Ge₂Si₃ in No. 12 by PET-OMAD-S (machine-learned potential) -> volume per atom 21.0 Å3/atom
HfIr3 in Pm-3m by PET-MAD-S 1.6 (machine-learned potential) -> volume per atom 15.4 Å3/atom [measured: volume 15.23 Å³/atom (diffraction)]
BeGeAs₂ in No. 160 by LDA -> volume per atom 19.2 Å3/atom
Li₂NbBiO₆ in No. 148 by PBE -> volume per atom 11.6 Å3/atom
Sr₂BiNbO₆ in No. 87 by PBEsol -> volume per atom 14.6 Å3/atom
Sc₂AlGaSiO₈ in No. 8 by SevenNet-0 (machine-learned potential) -> volume per atom 10.7 Å3/atom
CoPt₂Cu in No. 47 by SevenNet-l3i5 (machine-learned potential) -> volume per atom 13.5 Å3/atom
fluorite-type BaCl₂ by PET-OMAD-S (machine-learned potential) -> volume per atom 31.7 Å3/atom [measured: volume 32.95 Å³/atom (diffraction)]
δ′-NbN by PBE -> volume per atom 10.7 Å3/atom [measured: volume 10.55 Å³/atom (diffraction)]
ScInAl2N4 in Pm by PBE -> volume per atom 12.7 Å3/atom
hexagonal close-packed Ni by LDA -> volume per atom 10.1 Å3/atom [measured: Ni (Fm-3m): volume 10.94 Å³/atom (293 K, diffraction)]
fcc Rh by SevenNet-0 (machine-learned potential) -> volume per atom 14.3 Å3/atom [measured: volume 13.75 Å³/atom (diffraction)]
AgCu in No. 12 by PBEsol -> volume per atom 14.0 Å3/atom
tetragonal SrZrO₃ by rigid-ion Morse (force field) -> volume per atom 14.1 Å3/atom [measured: SrZrO3 (Pnma): volume 13.79 Å³/atom (diffraction)]
Ge₃SnSi₂N₈ in No. 5 by PBEsol -> volume per atom 11.3 Å3/atom
GeBiSbTe4 in P21/m by rev-vdW-DF2 -> volume per atom 31.8 Å3/atom
MoWV₂O₈ in No. 1 by r2SCAN -> volume per atom 10.4 Å3/atom
LuOF in No. 166 by SevenNet-l3i5 (machine-learned potential) -> volume per atom 12.4 Å3/atom
HgZnSe₂ in No. 160 by LDA -> volume per atom 24.6 Å3/atom
Hf3ZrN4Cl4 in Cm by PBE+D3(BJ) -> volume per atom 16.9 Å3/atom
B1 LiCl by LDA -> volume per atom 15.3 Å3/atom [measured: volume 17.00 Å³/atom (diffraction)]
MnP-type CrP by MACE-MPA-0 (machine-learned potential) -> volume per atom 12.2 Å3/atom [measured: volume 12.47 Å³/atom (diffraction)]
zinc-blende GaP by LDA -> volume per atom 20.1 Å3/atom [measured: volume 20.24 Å³/atom (diffraction)]
HfGeO₄ in No. 119 by PBEsol -> volume per atom 12.2 Å3/atom [measured: HfGeO4 (I41/a): volume 10.34 Å³/atom (diffraction)]